DFT results

Rb₄HoTm₃Se₈ in R3̄m, #166 was studied in r2SCAN+rVV10, where its E_f equals -2.03 eV atom⁻¹.
Within r2SCAN+rVV10, Cs₂PbBr₃Cl in Immm, #71 is found to have an E_f of -1.71 eV atom⁻¹.
Within r²SCAN, Mg₅Zn₄ in C2/m, #12 is found to have an E_f of -0.03 eV atom⁻¹.
As measured, Y5Mg24 (I-43m) has a formation enthalpy of -217.5 kJ/mol, or -0.07773 eV/atom (calorimetry). Y₅Mg₂₄ in I4̄3m, #217 was studied in r²SCAN, where its E_f equals -0.06 eV atom⁻¹.
Within r²SCAN, Mg3Zn2Ga2 in Immm is found to have an E_f of -0.13 eV atom⁻¹.
MgRh₆GeAs₃ in P6̄m2, #187 was studied in r²SCAN, where its E_f equals -0.60 eV atom⁻¹.
PmAsO₄ in I4₁/amd, #141 was studied in r²SCAN, where its E_f equals -2.59 eV atom⁻¹.
Within r²SCAN, Mg2MnPd9 in P4/mmm is found to have an E_f of -0.43 eV atom⁻¹.
Y₄SnN₃ in P6₃/mmc, #194 was studied in r²SCAN, where its E_f equals -1.65 eV atom⁻¹.
Within r²SCAN, ZrVB₂ in Amm2, #38 is found to have an E_f of -0.72 eV atom⁻¹.
Within r2SCAN+rVV10, Cs₃Rb₂TlBr₆ in C2/m, #12 is found to have an E_f of -1.82 eV atom⁻¹.
MnVO4 in Pc was studied in r2SCAN+U, where its E_f equals -2.17 eV atom⁻¹.
FrPdF₃ in Pm3̄m, #221 was studied in r²SCAN, where its E_f equals -2.09 eV atom⁻¹.
Within r²SCAN, Pt8Si in I4/mmm is found to have an E_f of -0.15 eV atom⁻¹.
Within r2SCAN+rVV10, NiPd₃Te₈ in C2/m, #12 is found to have an E_f of -0.32 eV atom⁻¹.
Within r2SCAN+rVV10, Rb₂MoSe₃ in C2/m, #12 is found to have an E_f of -1.00 eV atom⁻¹.
Within r²SCAN, HfNb₅Mo₆ in Immm, #71 is found to have an E_f of -0.10 eV atom⁻¹.
Within r2SCAN+rVV10, C₆H₁₂N₆O₉Pb in P1̄, #2 is found to have an E_f of -0.49 eV atom⁻¹.
Within r²SCAN, ZrCoZnAl in F-43m is found to have an E_f of -0.37 eV atom⁻¹.
Within r²SCAN, CaSc₅ in Cm, #8 is found to have an E_f of 0.10 eV atom⁻¹.
CaRh₂In in Fm3̄m, #225 was studied in r²SCAN, where its E_f equals -0.48 eV atom⁻¹.
Within r²SCAN, SrCaMnS₃ in Pnma, #62 is found to have an E_f of -1.95 eV atom⁻¹.
Within r²SCAN, V₄CoRu₅ in P4/mmm, #123 is found to have an E_f of -0.25 eV atom⁻¹.
SrMg2Au4Al in R-3m was studied in r²SCAN, where its E_f equals -0.59 eV atom⁻¹.
Cs₂Mn₃Cl₈ in C2/m, #12 was studied in r2SCAN+U+rVV10, where its E_f equals -1.84 eV atom⁻¹.
Th₃Ni₃Sn₄ in I4̄3d, #220 was studied in r²SCAN, where its E_f equals -0.64 eV atom⁻¹.
Within r2SCAN+rVV10, C₄H₁₄Al₂N₂O₁₀P₂ in P2₁/c, #14 is found to have an E_f of -1.30 eV atom⁻¹.
NpCl2F2 in P-1 was studied in r2SCAN+rVV10, where its E_f equals -3.02 eV atom⁻¹.
Within r²SCAN, Mg3Pd2Ga2 in R-3m is found to have an E_f of -0.54 eV atom⁻¹.
Y2RhAgGa4 in Amm2 was studied in r²SCAN, where its E_f equals -0.68 eV atom⁻¹.
Within r²SCAN, Pt₂HfGa in Fm3̄m, #225 is found to have an E_f of -0.90 eV atom⁻¹.
Within r²SCAN, Na₃InV₂O₈ in C2/m, #12 is found to have an E_f of -2.37 eV atom⁻¹.